Calculations on a (100) slab of InAgTe2 (indium silver telluride) (space group P-42_1m) (d_slab = 3.7 Å) with GGA-PBEsol yield a computed lowest direct bandgap of 0.820 eV. In the lab, bulk InAgTe2 (I-42d) shows a smallest direct gap of 1.12 eV (300 K, absorption).

Calculations on a (110) slab of magnesium oxide (MgO) (space group Fm-3m) (d_slab = 8.9 Å) with GGA-PBEsol yield a computed lowest direct bandgap of 2.070 eV. Measurements on bulk MgO (magnesia, Fm-3m) find a band gap of 7.8 eV.

Calculations on ZnTe (space group F-43m) with GGA-PBEsol yield a computed lowest direct bandgap of 1.020 eV. As measured, it has a band gap of 2.26 eV.

With HSE06@PBE, we obtain for Ge4Si (001) (space group C2/m) (film thickness: 16.5 Å, termination: H) a computed lowest direct bandgap of 1.411 eV. As measured, Si0.2Ge0.8 (hexagonal (lonsdaleite, 2H) random alloy, P63/mmc) has a band gap of 0.57 eV (nanostructure, 4 K, photoluminescence).

With PBE0@PBE, we obtain for Na2HgO2 (sodium mercury oxide) (space group I4/mmm) a computed lowest direct bandgap of 4.061 eV.

Calculations on AlGaPSb (11-20) (space group R3m) (d_slab = 8.3 Å) with HSE06@PBE yield a computed lowest direct bandgap of 1.710 eV.

With r²SCAN, we obtain for cubic rubidium selenide a computed lowest direct bandgap of 2.506 eV.

With HSE06@PBE, we obtain for a 2D form of Hf2ZrS6 (hafnium zirconium sulfide) (space group C2/m) (2 ML) a computed lowest direct bandgap of 2.208 eV.

Calculations on the (110) surface of chalcopyrite ZnGeP2 (space group I-42d) (5.8 Å film) with r2SCAN+D3(BJ) yield a computed lowest direct bandgap of 0.586 eV. In the lab, bulk ZnGeP2 (chalcopyrite, I-42d) shows a smallest direct gap of 2.37 eV (298 K).

Calculations on cotunnite-type calcium hydride (010) (space group Pnma) (d_slab = 5.3 Å) with GGA-PBEsol yield a computed lowest direct bandgap of 3.212 eV.

Calculations on stishovite (silica) (space group P4_2/mnm) with HSE06@PBE yield a computed lowest direct bandgap of 7.694 eV. Measurements on it find an optical gap of 8.75 eV (single crystal, 290 K, optical absorption threshold).

Calculations on the (010) surface of Ga2AlSb3 (space group Imm2) (19.5 Å film) with HSE06@PBE yield a computed lowest direct bandgap of 1.508 eV.